DFT results

[r²SCAN+rVV10] PbRb4Br6 (R-3c): atomic volume = 37.4 Å3/atom; vs observed: volume 38.41 Å³/atom (diffraction)
[PBEsol, from the optical spectrum] GaIrGe (F-43m), wavelength: 800, thickness: 10: ħω_p (Drude) = 6.78 eV
[DFT (r2SCAN)] Be5Zr (P6/mmm): density ρ = 3.63 g/cm3, energy relative to the most stable decomposition products = -24 meV per atom, atomization energy per atom = 4.38 eV atom⁻¹, total density of states (TDOS) at E_F = 0.27 per eV per atom; vs observed: density 3.598 g/cm³ (X-ray density)
[r²SCAN+D3] IrSrN (P4/mmm): net magnetic moment μ = 0.00 μB per atom
[hybrid DFT (HSE06)] monoclinic gallium(III) sulfide: calculated band gap = 2.95 eV; vs observed: optical gap 3.44 eV (α, monoclinic)
[r²SCAN+rVV10, harmonic] SnRe3As6 (I4/mmm), element: Sn: r2SCAN-calculated lowest optical vibrational frequency at Γ (minus sign for imaginary modes) = 88 cm⁻¹, maximum Γ-point phonon frequency ω_max (r²SCAN, no non-analytic term correction) = 283 cm⁻¹, lowest phonon frequency at cell-doubling wave vectors from r2SCAN (negative values denote imaginary modes) = 69 cm⁻¹, r2SCAN most negative phonon frequency (0 if no imaginary modes) = 0 cm⁻¹, highest r2SCAN phonon frequency = 287 cm⁻¹, r2SCAN phonon frequency averaged over all modes = 188 cm⁻¹
[G₀W₀@r²SCAN] Ti2TlCsO5 (Cm), start: r²SCAN: minimum direct G0W0 band gap (r2SCAN starting point) = 4.74 eV, difference between the direct and fundamental band gaps (G0W0 from r2SCAN) = 0.00 eV
[DFT (r2SCAN)] PtTaSi (Pnma): net magnetic moment μ = 0.00 μB per atom
[hybrid DFT (HSE06)] AlI3 (Pnma): calculated smallest valence-to-conduction band separation at the same k-point = 3.97 eV
[DFT (PBEsol)] Al3Ni2Ca (P6/mmm): density ρ = 4.14 g/cm3, total density of states (TDOS) at E_F = 0.67 per eV per atom
[r²SCAN+rVV10] Ni3Li5N3 (P-62m): transparency bandwidth above the lowest plasmon energy = 0.34 eV, width of the photon-energy interval showing hyperbolic behaviour = 0.78 eV, C* (CIE L*C*h) = 1, lightness in CIE L*a*b* colour space = 73, a* value = 1, yellowness (b*) = 1
[DFT (r2SCAN)] MgIn2Se4 (R-3m): E_form = -0.93 eV atom⁻¹
[r²SCAN+rVV10] NeCs2PdBr6 (Fm-3m): atomic volume = 31.8 Å3/atom
[the Bethe-Salpeter equation (on r²SCAN's bands)] InNaSiO4 (Pnma), gap: G0W0: BSE-calculated electron–hole binding energy of the lowest-lying spin-singlet exciton = 0.569 eV, E(first bright exciton) − E(S_1) = 314 meV, splitting between the lowest singlet and the first non-dark singlet = 314 meV, total oscillator strength of the first bright excitonic transition = 0.35 per nm³, oscillator strength of the first bright exciton along its strongest polarization direction = 1.1 per nm³, energy of the lowest singlet exciton relative to the lowest triplet = 75.4 meV
[r²SCAN+rVV10] LaTaO4 (Cmc21): atomic volume = 13.5 Å3/atom; vs observed: volume 13.72 Å³/atom (diffraction)
[hybrid DFT (HSE06)] Bi3O2S3 (I4/mmm): calculated band gap = 0.84 eV